Q: What does LDA give for CsAgS3 (space group C2/c)?
A: The theoretical electronic band gap is 1.40 eV.

Q: What does r²SCAN+rVV10 give for MoTiSe3Te (space group Cm) (keeping the HfTiSe3Te lattice)?
A: The theoretical electronic band gap is 0.00 eV.

Task: estimate the PBEsol result for HfTi4N (space group C2/c) (+1.2% biaxial strain in the (010) plane).
Answer: density of states within about 0.4 eV of the Fermi energy 0.950 states/eV per atom, elastic strain energy 2.648 meV/atom and mean in-plane normal stress in the tension-positive convention 2.576 GPa

Q: What does r²SCAN+D3(BJ) give for WSBr4 (space group P-1)?
A: The theoretical electronic band gap is 1.49 eV.

Task: estimate the MACE-MPA-0+D3(BJ) (machine-learned potential) result for SrAg2SiO3Se (space group P1).
Answer: compression modulus 54 GPa

Task: estimate the PET-OMat-S (machine-learned potential) result for Hg2Zn5Se2Te5 (space group R3m).
Answer: enthalpy of formation -0.40 eV per atom

Q: What does mTASK give for RuBi2O6 (space group C2/m)?
A: The theoretical electronic band gap is 0.00 eV.

Task: estimate the PBEsol+D3(BJ)-ATM result for delafossite LaCuO2.
Answer: volume 17.4 Å³/atom
Experiment gives it a volume of 18.10 Å³/atom (diffraction).

Task: estimate the LDA result for C4Cl6 (space group R-3m) (under 4.5 GPa) (remark: doubtful).
Answer: electron band mass 1.07 m₀

Task: estimate the r2SCAN result for BiAlF6 (space group R-3).
Answer: volume 13.7 Å³/atom

Q: What does HSE06 give for MgB2SiN4 (space group I-42m)?
A: The theoretical minimum vertical band gap is 4.317 eV.

Task: estimate the r2SCAN result for TaFeP (space group Pnma).
Answer: enthalpy of formation -0.72 eV per atom